## tin diselenide in No. 205
HSE06+D3(BJ) results
calculated E_gap: 0.00 eV
measured: SnSe2 (phase not stated): band gap = 1.0 eV (indirect, bulk)

## K2NaTa3O9 in P-3m1, -2.4% biaxial strain in the (0001) plane, other dimensions held
HSE06 results
calculated E_gap: 3.67 eV

## delafossite silver indium oxide in No. 166, +2.4% shear deformation between [11-20] and [0001]
HSE06 results
calculated E_gap: 1.62 eV
measured: unstrained AgInO2 (3-layer polytype, R-3m): band gap = 2.05 eV (powder, diffuse reflectance)

## CdCu7 in No. 225, P = 10 GPa
optB88-vdW results
calculated E_gap: 0.00 eV

## MoPd4 in No. 139
r²SCAN+SOC results
calculated E_gap: 0.00 eV

## F6Pb2Zn in No. 139, lattice parameters set to Ba2ZnF6 values
DD-r²SCANH results
calculated E_gap: 6.81 eV

## CsCl-type cesium bromide
r2SCAN results
calculated E_gap: 5.17 eV
measured: band gap = 7.3 eV (CsCl type, mostly low-temperature values)

## F6HgZr in No. 163
HSE06 results
calculated E_gap: 5.77 eV